crystal & symmetry & system & experiment & functional & remark & result \\
\hline
PtTe2 & P-3m1 & - & volume = 24.43 Å³/atom (diffraction) & GGA-PBE & - & volume 26 Å³ per atom \\
Cs3Br2Cl & P-3m1 & - & - & GGA-PBEsol & - & bulk modulus 17 GPa \\
LaNi2Si2 & I4/mmm & - & - & PET-OMAD-S (machine-learned potential) & - & volume 16 Å³ per atom \\
TiWMoAl & F-43m & - & - & EAM (force field) & - & bulk modulus 161 GPa \\
zincblende beryllium telluride & - & - & BeTe (F-43m): C11 = 89 GPa (film, Raman frequencies of folded acoustic phonons) & PET-OMAD-S (machine-learned potential) & - & shear modulus (Hill average) 38.56 GPa; Young's modulus (Hill average) 94.83 GPa; elastic constant C11 94.87 GPa; elastic constant C12 40.25 GPa; elastic constant C44 48.59 GPa; highest zone-centre vibration of the computed cell 543.2 cm⁻¹ \\
rock-salt PbSe & Fm-3m & at 2 GPa & PbSe (rocksalt, Fm-3m) at ambient pressure: smallest direct gap = 0.29 eV (300 K, direct) & GW (G0W0 from PBEsol) & - & calculated smallest direct gap 0.595 eV \\
ScCu2 & I4/mmm & - & - & LDA & - & volume 14 Å³ per atom \\
NiAs-type magnesium sulfide & - & - & MgS (Fm-3m): volume = 17.61 Å³/atom (diffraction) & GGA-PBE & - & volume 18 Å³ per atom \\
RuWN & P4/nmm & - & - & PW91 & - & calculated band gap 0.0 eV \\
rhombohedral germanium telluride & - & at a pressure of 1 GPa & GeTe (R3m) at ambient pressure: optical gap = 0.8 eV (crystalline, approximate absorption edge, probably Burstein-shifted above the true gap) & B3PW91 & - & calculated band gap 1.2 eV \\
rocksalt magnesium selenide & Fm-3m & +3% uniaxial deformation along [110] & - & GGA-PBE & - & mean electron effective mass 0.29 electron masses \\
LiCdP & F-43m & using the LiZnP cell parameters & unstrained LiCdP (half-Heusler, F-43m): band gap = 1.3 eV & GW (G0W0 from PBE) & - & calculated smallest direct gap 1.972 eV \\
AlBN2 & R3m & -0.5% uniaxial deformation along [0001] & - & GGA-PBEsol & - & mean transverse strain 0.084 % \\
InGaAlAs3 & Imm2 & using the InGaAlP3 cell parameters & - & HSE06@PBE & - & calculated band gap 1.8 eV \\
GaBNAs & P-6m2 & -0.5% (0001) biaxial strain & - & PBE+D3(BJ) & - & elastic constant C44 5.66 GPa; energy relative to the unstrained cell 1.510 meV/atom; Poisson's ratio (Hill average) 0.271 \\
w-boron nitride & P63mc & - & BN (zincblende, F-43m): shear modulus = 410 GPa (ceramic, resonance ultrasound spectroscopy with micromechanics correction); BN (α, P63/mmc): Young's modulus = 84.83 GPa (ceramic, 298 K, hot-pressed, parallel to pressing direction) & PET-OMAD-S (machine-learned potential) & - & shear modulus (Hill average) 360.9 GPa; Young's modulus (Hill average) 814.5 GPa; elastic constant C11 881.1 GPa; elastic constant C12 164.2 GPa; elastic constant C13 47.62 GPa; elastic constant C33 1008 GPa \\
D022-TiGa3 & - & - & volume = 15.67 Å³/atom (diffraction) & optB88-vdW & - & volume 16 Å³ per atom \\
calcite-type magnesium carbonate & - & - & - & PBEsol+D3(BJ) & - & calculated band gap 4.9 eV \\
Ta2Be & I4/mcm & - & - & GGA-PBEsol & - & resistivity times mean free path, ρλ (along c) 7.206 10⁻¹⁶ Ω m² \\
Na8SO3 & Pm-3m & - & - & PET-OMAD-S (machine-learned potential) & - & bulk modulus 41 GPa \\
zincblende cadmium sulfide & - & -0.75% (111) biaxial strain & unstrained CdS (phase not stated): electron mass = 0.2 m_e (isotropic) & GGA-PBE & - & mean electron effective mass 0.12 electron masses \\
omega-titanium & - & -0.5% (0001) biaxial strain & - & MEAM (force field) & - & lowest optical phonon at the zone centre (negative if imaginary) 74.28 cm⁻¹ \\
AgSn3 & P-6m2 & - & - & GGA-PBEsol & - & density 8.078 g/cm³; mean distance to the nearest neighbour 3.042 Å; lattice constant a 3.308 Å; lattice constant c 10.06 Å; mean distance from the Sn site to its 12 nearest neighbours 3.270 Å \\
Ni3O & P6322 & - & - & r²SCAN & - & net magnetic moment 0.7 μB per atom \\
La3ZnAg2 & P-3m1 & - & - & GGA-PBE & - & density of states within about 0.4 eV of the Fermi level 1.052 states/eV per atom \\
SrBi3 & Pm-3m & - & - & GGA-PBEsol & doubtful & volume 31 Å³ per atom \\
zinc telluride (ZnTe) & F-43m & - & volume = 28.22 Å³/atom (diffraction) & LDA & - & volume 27 Å³ per atom \\
CaC2-type barium peroxide & - & at a pressure of 10 GPa & - & WC & - & mean electron effective mass 0.53 electron masses \\
half-Heusler titanium nickel tin & - & - & a = 5.93 Å (half-Heusler, powder), density = 7.14 g/cm³ (AgAsMg type, powder, X-ray density) & GGA-PBEsol & - & lattice constant a 5.870 Å; density 7.399 g/cm³; mean distance to the nearest neighbour 2.542 Å \\
Ti3InN & Pm-3m & - & - & LDA & - & volume 14 Å³ per atom \\
Ca4SeS3 & Pm-3m & - & - & HSE06@PBE & - & calculated band gap 3.4 eV \\
cubic magnesium stannide & - & +3% (001) biaxial strain & - & optB88-vdW & - & lowest optical phonon at the zone centre (negative if imaginary) 180.7 cm⁻¹ \\